DFT results

When LuNi5 (P6/mmm) (+2% axial strain in the [1-100] direction) is calculated with DFT (PBEsol), the magnetic moment per atom is 0.2 μ_B/atom.
We ran DFT (PBE) on Cd3Mg3S4Se2 (P3m1) and found that its calculated direct band gap is 1.227 eV.
We ran DFT-LDA on YScGa4N6 (Cm) (biaxial ε∥ = +0.8%, (100) plane) and found that its calculated direct band gap is 2.765 eV.
We ran DFT-LDA on 6H-SiC (P63mc) (started as P63mc) and found that its C33 is 561.8 GPa and its C44 is 163.8 GPa. As measured, it has a C33 of 553 GPa (6-layer polytype, single crystal, 300 K) and a C44 of 169 GPa (6H, single crystal).
We ran r2SCAN+rVV10 on TlBiMo2O6 (Pmm2) (biaxial ε∥ = -1.5%, (100) plane) and found that its atomic volume is 13 Å3/atom.
We ran r2SCAN+D3(BJ)-ATM on In7PAs6 (R3) (biaxial ε∥ = +3%, (11-20) plane) and found that its E(ε) − E(0) is 16.90 meV atom⁻¹ and its average in-plane stress (tensile positive) is 3.138 GPa.
We ran B3LYP on GaBP2 (P-4m2) (-3% biaxial strain in the (001) plane, other dimensions held) and found that its calculated direct band gap is 2.079 eV.
We ran DFT-LDA on K2TaNbO6 (P4/mmm) (+4.5% [100] uniaxial strain, lateral dimensions fixed) and found that its calculated direct band gap is 1.883 eV.
We ran PW91 on Mo (Im-3m) and found that its atomic volume is 16 Å3/atom. In experiments on it, the volume is 15.58 Å³/atom (diffraction).
When CdMg2ZnS3Se (Cm) (biaxial ε∥ = +1.2%, (001) plane) is calculated with GLLB-SC, the reciprocal of the direction-averaged inverse hole effective mass is 0.617 m_e.
When Li3NbS4 (P-43m) (with the lattice vectors of Li3CrS4) is calculated with PET-OMat-S (machine-learned potential), the aggregate compressional wave velocity VP is 4.221 km s⁻¹, the aggregate shear-wave velocity VS is 2.662 km s⁻¹ and the θD^el is 294.5 K.
When fcc Fe (Fm-3m) is calculated with DFT (PBE) (remark: not the ground state), the atomic volume is 11 Å3/atom. Experiment gives Fe (Fm-3m) a volume of 11.89 Å³/atom (diffraction).
We ran DFT (PBEsol) on ordered Si0.5Ge0.5 (P3m1) (biaxial ε∥ = +1.5%, (11-20) plane) and found that its E(ε) − E(0) is 5.267 meV atom⁻¹ and its average in-plane stress (tensile positive) is 2.622 GPa.
We ran DFT (PBE) on IrAuAg2 (Pmm2) and found that its heat of formation is 0.3 eV per atom.
We ran DFT (PBEsol) on MgCdCu4Si2Se8 (Pm) (biaxial ε∥ = -1%, (001) plane) and found that its lattice constant a is 6.438 Å, its b lattice parameter is 7.877 Å, its lattice parameter c is 6.816 Å, its D_calc is 5.183 g/cm3, its mean distance to the closest neighbouring atom is 2.354 Å and its minimum first-shell coordination distance d_min of Cd is 2.612 Å.
When CeOTe (F-43m) is calculated with DFT-LDA, the calculated energy gap is 0.8 eV.
We ran DFT (PBEsol) on SnIn (C2/m) (remark: doubtful: the k-mesh, or the interpolation on it, may be too coarse) and found that its density of states N(E) averaged over approximately EF ± 0.4 eV is 0.481 states/eV per atom.
When CoNi4Si10 (R-3m) is calculated with MACE-MPA-0 (machine-learned potential), the atomic volume is 13 Å3/atom.
When SrZrN2 (R-3m) (biaxial ε∥ = -2.4%, (0001) plane) is calculated with DFT-LDA, the out-of-plane strain normal to (0001) is 1.107 %.
When NbReS4 (P-3m1) is calculated with PBE+D3(BJ), the heat of formation is -0.8 eV per atom.
When TaHf5CN5 (P3m1) is calculated with DFT (PBEsol), the calculated energy gap is 0.0 eV.
When Si-II is calculated with r2SCAN meta-GGA, the density of states N(E) averaged over approximately EF ± 0.2 eV is 0.330 states/eV per atom and the mean Fermi velocity ⟨vF⟩ is 13.32 10⁵ m/s.
When NbOF2 (P4/mmm) is calculated with SevenNet-l3i5 (machine-learned potential), the atomic volume is 17 Å3/atom.
We ran PET-OMat-S (machine-learned potential) on zinc-blende Sn0.5Ge0.5 and found that its G_VRH is 27.20 GPa, its modulus of elasticity (Hill average) is 67.51 GPa, its C11 is 67.76 GPa, its C12 is 31.29 GPa and its C44 is 35.56 GPa.